Simulation summary

B2 cobalt aluminide / DFT (LDA) (remark: doubtful) / ⟨vF⟩: 3.084 10⁵ m/s
cuprous oxide (Cu2O) in Pn-3m, +0.75% biaxial strain in the (001) plane / TASK / theoretical Eg (direct): 0.953 eV [observed: unstrained Cu2O (Pn-3m): band gap = 2.2 eV (direct)]
PZT 50/50 (Pb2ZrTiO6) in R3m / DFT-PBE (remark: doubtful) / calculated density: 7.777 g cm⁻³ / lattice constant a: 5.777 Å
CdZnGa4O8 in F-43m / DFT-PBEsol / bulk modulus B0: 178 GPa
lanthanum scandate (LaScO3) in R-3c, at 2 GPa / DFT (LDA) / hole effective mass mh* harmonically averaged over directions: 0.806 m_e
Si4Ge2As3P3, sheet / HSE06@PBE / theoretical Eg (direct): 2.461 eV
CsCl-type SiRu, at 3 GPa / optB88-vdW / theoretical E_gap: 0.0 eV [observed: SiRu (P213) at ambient pressure: band gap = 0.26 eV (electrical transport)]
Cu5CdO6 in Cm / MACE-MPA-0 (machine-learned potential) / GH: 22.26 GPa / VRH Young's modulus: 58.18 GPa / ν (Hill average): 0.307 / longitudinal sound velocity vl (polycrystalline): 3.688 km s⁻¹ / vt (polycrystal): 1.947 km s⁻¹ / θD from the mean sound velocity: 280.0 K
CdMnCl4, sheet / DFT-HSE06 / largest atomic spin magnetic moment: 4.557 Bohr magnetons
TaRhCo2 in P4/mmm, +1.5% biaxial strain in the (100) plane / DFT-PBE / lowest zone-centre optic mode frequency (negative when imaginary): 123.7 1/cm
Mg2HfTiO6 in Fm-3m / DFT-PBE / electron effective mass: 0.27 m_e
C4Si in R-3m / PET-OMat-S (machine-learned potential) / atomic volume: 8 A^3/atom
Li2CuBi in Fm-3m, at 8 GPa / PET-MAD-S 1.6 (machine-learned potential) / atomic volume: 15 A^3/atom
CuZn3Sn2 in Pmm2, +1.5% biaxial strain in the (100) plane / PBE+SOC / DOS within ~0.2 eV of EF: 0.302 states/eV per atom
ordered Sn0.25Si0.75 in P-4m2, +2.25% uniaxial strain along [110] / GFN1-xTB (tight binding) / E_strain: 2.525 meV atom⁻¹ / stress along the uniaxial loading direction (positive for tension): 1.503 GPa
Au2P3 in C2/m, +4.5% uniaxial strain along [001], other dimensions held / DFT-PBEsol / E_strain: 14.38 meV atom⁻¹ / stress along the uniaxial loading direction (positive for tension): 5.419 GPa